Simulation summary

Within GGA-PBEsol, SiV5 (space group Cmmm, orthorhombic) (remark: without LO-TO splitting) is found to have a highest-frequency Γ mode without LO–TO splitting of 393 1/cm.
CGe4Sn3 (space group P3m1, trigonal) (+1% uniaxial strain along [0001]) was studied in GGA-PBEsol (remark: without LO-TO splitting), where its highest-frequency Γ mode without LO–TO splitting equals 554 1/cm.
Within HSE, CuI2Li4N (space group Immm, orthorhombic) (remark: without LO-TO splitting) is found to have a highest-frequency Γ mode without LO–TO splitting of 614 1/cm.
Within r²SCAN, In2Rh2Sn (space group P-3m1, trigonal) (remark: without LO-TO splitting) is found to have a highest-frequency Γ mode without LO–TO splitting of 195 1/cm.
CuGaLaNi (space group R3m, rhombohedral) (-3% uniaxial strain along [1-100]) was studied in GGA-PBEsol (remark: without LO-TO splitting), where its highest-frequency Γ mode without LO–TO splitting equals 260 1/cm.
Within r²SCAN, Al2AsO8Sb (space group Cmmm, orthorhombic) (remark: without LO-TO splitting) is found to have a highest-frequency Γ mode without LO–TO splitting of 857 1/cm.
rock-salt AsIn (+1% biaxial strain in the (001) plane) was studied in GFN1-xTB (tight binding) (remark: without LO-TO splitting), where its highest-frequency Γ mode without LO–TO splitting equals 209 1/cm. In experiments on unstrained AsIn (F-43m), the highest zone-centre phonon is 215 cm⁻¹ (polycrystal, far-infrared reflectivity).
Within r²SCAN, C2NiY (space group Amm2, orthorhombic) (remark: without LO-TO splitting) is found to have a highest-frequency Γ mode without LO–TO splitting of 1364 1/cm.